Calculated properties

Q: What does rev-vdW-DF2 give for tetragonal CHN (space group I4mm) (pressure: 4 GPa)?
A: The volume is 10 Å³ per atom.

Q: What does DFT-HSE06 give for U$_2$RuGa$_8$ (space group P4/mmm) ([001] axis strained uniaxially by +1.6%) (remark: not the ground state; doubtful)?
A: The volume is 19 Å³ per atom.
In the lab, unstrained U2RuGa8 (P4/mmm) shows a volume of 18.53 Å³/atom (diffraction).